Simulation summary

* WGeSi [I4mm], (110) face, 11.5 Å thick: PET-OMAD-S (machine-learned potential) specific surface energy 1.93 J m⁻²
* β-Cu2HgI4: DFT (PBEsol) ΔH_f -0.38 eV/atom
* PdTeSe [P3m1], (11-20) face, 9.7 Å thick: DFT (PBEsol) average nearest-neighbour interatomic distance 2.505 Å, film thickness (nucleus to nucleus) 7.447 Å, minimum distance between any two atoms 2.441 Å
* CuAl2O4 spinel: DFT (PBE) largest single-site spin moment (m_max) 0.632 μ_B
* Cd2HgS2Te [P3m1], (11-20) face, 4.3 Å thick: DFT (PBEsol) specific surface energy 0.22 J m⁻²
* Na3BN2 [P2_1/c], neutral vacant sodium site (4-fold site), supercell size: 24 atoms, reference: pure elements: DFT (r2SCAN) ΔE_f 2.74 eV
* IrSn2 [Fm-3m], (111) face, 14.7 Å thick: DFT (r2SCAN) calculated E_g 0.00 eV; vs experiment: bulk IrSn2 (Fm-3m): band gap = 0 eV (a metal, no gap)
* ordered W0.5Mo0.5SSe [Cm]: HSE06@PBE calculated E_g 1.33 eV; vs experiment: W0.5Mo0.5SSe (alloy, P63/mmc): optical gap = 1.74 eV (nanostructure, UV-Vis absorbance)
* PdTa2S3Se3 [Cm], sheet, 2 layers: PBE+D3(BJ) (remark: doubtful) WF 5.22 eV
* 1T-HfS2, atomically thin sheet, N = 2 layers: HSE06@PBE calculated E_g 2.05 eV; vs experiment: bulk HfS2 (P-3m1): band gap = 1.96 eV (indirect)
* chalcopyrite CuAlTe2: DFT (r2SCAN) calculated E_g 1.49 eV; vs experiment: band gap = 2.06 eV
* BiSbTe3, substitutional tin impurity at the bismuth site in a sheet, 1 out of 4: PBE+D3 (remark: doubtful: the moment doesn't fit the electron count, so bands are partly filled on this k-mesh) net spin magnetisation per cell 0.777 μ_B, largest single-site spin moment (m_max) 0.076 μ_B